{"formula": "tantalum dinitride (TaN2)", "sg": "P-1", "xc": "r²SCAN", "formation energy from the elements [eV atom⁻¹]": -1.08}
{"formula": "Tb2Mo3Si4 (terbium molybdenum silicide)", "sg": "P2_1/c", "xc": "r²SCAN", "formation energy from the elements [eV atom⁻¹]": -0.69}
{"formula": "vanadium(III) oxyfluoride (VOF)", "sg": "P2_1/c", "xc": "r²SCAN+U", "formation energy from the elements [eV atom⁻¹]": -2.83}
{"formula": "TaSbAs", "sg": "C2/m", "xc": "r²SCAN", "formation energy from the elements [eV atom⁻¹]": -0.29}
{"formula": "BiCu4O3", "sg": "P-1", "xc": "r²SCAN+rVV10", "formation energy from the elements [eV atom⁻¹]": -0.66}
{"formula": "Ag2CuSbO4", "sg": "P2/c", "case": "no spin", "xc": "r²SCAN+rVV10", "formation energy from the elements [eV atom⁻¹]": -0.84}
{"formula": "ScTi3O6 (scandium titanium oxide)", "sg": "C2/c", "xc": "r²SCAN+U", "formation energy from the elements [eV atom⁻¹]": -3.30}
{"formula": "TiMoSi2", "sg": "P4/mbm", "xc": "r²SCAN", "formation energy from the elements [eV atom⁻¹]": -0.56}
{"formula": "BaNiTe3 (barium nickel telluride)", "sg": "P2_1/c", "xc": "r²SCAN", "formation energy from the elements [eV atom⁻¹]": -0.95}
{"formula": "cobalt(II) fluoride (CoF2)", "sg": "P4_2/mnm", "xc": "r²SCAN+U", "formation energy from the elements [eV atom⁻¹]": -2.36, "observed": "formation enthalpy -159 kcal/mol (single crystal, 298 K)"}
{"formula": "TaNbW2S8 (tantalum niobium tungsten sulfide)", "sg": "Pmm2", "xc": "r²SCAN+D4", "formation energy from the elements [eV atom⁻¹]": -1.06}
{"formula": "MnPdGe2 (manganese palladium germanide)", "sg": "Pmn2_1", "xc": "r²SCAN", "formation energy from the elements [eV atom⁻¹]": -0.26}
{"formula": "La2Sn2O5 (lanthanum tin oxide)", "sg": "P-1", "xc": "r²SCAN+rVV10", "formation energy from the elements [eV atom⁻¹]": -2.69}
{"formula": "Ti3VO8 (titanium vanadium oxide)", "sg": "C222", "xc": "r²SCAN+U", "formation energy from the elements [eV atom⁻¹]": -2.98}
{"formula": "spinel magnesium orthogermanate", "xc": "r²SCAN", "formation energy from the elements [eV atom⁻¹]": -2.57}
{"formula": "Li4CaSeI4", "sg": "I4/mmm", "xc": "r²SCAN", "formation energy from the elements [eV atom⁻¹]": -1.54}
{"formula": "LiAg3Se2", "sg": "P-3m1", "xc": "r²SCAN+D4", "formation energy from the elements [eV atom⁻¹]": -0.39}
{"formula": "MgRu3Sb3 (magnesium ruthenium antimonide)", "sg": "Ia-3d", "xc": "r²SCAN+rVV10", "formation energy from the elements [eV atom⁻¹]": -0.06}
{"formula": "PdPtZn2 intermetallic", "sg": "I4/mmm", "xc": "BEEF-vdW", "formation energy from the elements [eV atom⁻¹]": -0.57}
{"formula": "Mg2WSe4 (magnesium tungsten selenide)", "sg": "Cm", "xc": "r²SCAN+rVV10", "formation energy from the elements [eV atom⁻¹]": -1.04}
{"formula": "GaTiN", "sg": "Cmcm", "xc": "r²SCAN", "formation energy from the elements [eV atom⁻¹]": -1.23}
{"formula": "iron(III) telluride (Fe2Te3)", "sg": "C2/m", "xc": "r²SCAN+rVV10", "formation energy from the elements [eV atom⁻¹]": -0.01}
{"formula": "Zn3SnO5 (zinc tin oxide)", "sg": "Pmma", "xc": "r²SCAN+rVV10", "formation energy from the elements [eV atom⁻¹]": -1.67}
{"formula": "tungsten dioxide (WO2)", "sg": "C2/c", "xc": "r²SCAN+U", "formation energy from the elements [eV atom⁻¹]": -1.82, "observed": "WO2 (P21/c): formation enthalpy -589.6 kJ/mol (298 K, Kubaschewski thermochemical tables)"}
{"formula": "Bi3SbTe6", "sg": "R-3m", "xc": "r²SCAN+rVV10", "formation energy from the elements [eV atom⁻¹]": -0.23}
{"formula": "NaMnMoO4F", "sg": "C2/c", "xc": "r²SCAN", "formation energy from the elements [eV atom⁻¹]": -2.35}
{"formula": "MoMnCo2 intermetallic", "sg": "Fm-3m", "xc": "r²SCAN", "formation energy from the elements [eV atom⁻¹]": -0.07}
{"formula": "Zn3RuO4 (zinc ruthenium oxide)", "sg": "I4/mmm", "xc": "r²SCAN", "formation energy from the elements [eV atom⁻¹]": -1.13}
{"formula": "Pt3AgO", "sg": "P2/m", "xc": "r²SCAN", "formation energy from the elements [eV atom⁻¹]": -0.17}
{"formula": "B2 RuGa", "xc": "r²SCAN", "formation energy from the elements [eV atom⁻¹]": -0.32, "observed": "formation enthalpy -70.8 kJ/mol (give or take 0.024, by direct synthesis calorimetry)"}
{"formula": "Li2Nb3O3 (lithium niobium oxide)", "sg": "Cm", "xc": "r²SCAN", "formation energy from the elements [eV atom⁻¹]": -1.86}
{"formula": "ScZrTa3C5 (scandium zirconium tantalum carbide)", "sg": "R3m", "xc": "r²SCAN", "formation energy from the elements [eV atom⁻¹]": -0.84}